Computed values

Crystal & Space group & Method & Mean atomic volume [A^3/atom] & measured \\
\hline
GaAlN$_2$H$_4$ & P3m1 & r2SCAN+D4 & 9.9 & - \\
RaBeBr4 & I41/a & r2SCAN+rVV10 & 31.2 & - \\
LiBi2SbO6 & R3 & DFT-PBEsol & 13.2 & - \\
SnSO$_4$ & Pnma & r2SCAN+rVV10 & 13.8 & volume 13.87 Å³/atom (diffraction) \\
In$_3$AsSe$_3$ & R3m & HSE06+D3 & 27.1 & - \\
Pb$_2$Pt$_3$Se$_6$ & P3m1 & hybrid DFT (HSE06) & 25.8 & - \\
YNi$_2$ & I4/mmm & DFT (r2SCAN) & 16.5 & YNi2 (Fd-3m): volume 15.43 Å³/atom (diffraction) \\
YCuOSe & P4/nmm & r2SCAN+rVV10 & 16.1 & - \\
SrPdAg$_4$ & Cmmm & DFT (r2SCAN) & 20.9 & - \\
Li₂CeCl₆ & P-31m & r2SCAN+rVV10 & 23.9 & - \\
Th$_3$Ti$_2$N$_6$ & I4/mmm & DFT-PBEsol & 13.6 & - \\
LiLaMgNiIn2 & Cmcm & DFT-PBE & 23.4 & - \\
Zn$_4$SeS$_3$ & P$\bar{4}$3m & DFT (r2SCAN) & 20.3 & - \\
Na$_4$Mg$_5$Se$_5$Cl$_4$ & Pmn2$_1$ & DFT-PBEsol & 26.0 & - \\
hexagonal BaZrSe3 & P63/mmc & r2SCAN+rVV10 & 28.4 & - \\
NbN & I4$_1$md & DFT (r2SCAN) & 10.9 & NbN (Fm-3m): volume 10.50 Å³/atom (diffraction) \\
Ra$_5$Ba$_3$Te$_8$I$_8$ & Cm & r2SCAN+rVV10 & 41.0 & - \\
Tl$_2$O & P4$_2$/mnm & rev-vdW-DF2 & 33.4 & Tl2O (R-3m): volume 22.51 Å³/atom (diffraction) \\
SrTh$_2$N$_2$F$_4$ & I4/mmm & r2SCAN+rVV10 & 15.9 & - \\
Pb$_2$BrClF$_2$ & P4/nmm & r2SCAN+rVV10 & 21.0 & - \\
Sr$_3$O(O$_2$)$_2$ & I4/mmm & DFT (r2SCAN) & 15.1 & - \\
rock-salt KCl & Fm$\bar{3}$m & r2SCAN+rVV10 & 30.3 & volume 30.94 Å³/atom (diffraction) \\
In$_7$Ga$_3$Sn & I4mm & DFT (r2SCAN) & 24.2 & - \\
Hf$_3$Nb$_4$Ag & P4/mmm & DFT (r2SCAN) & 19.4 & - \\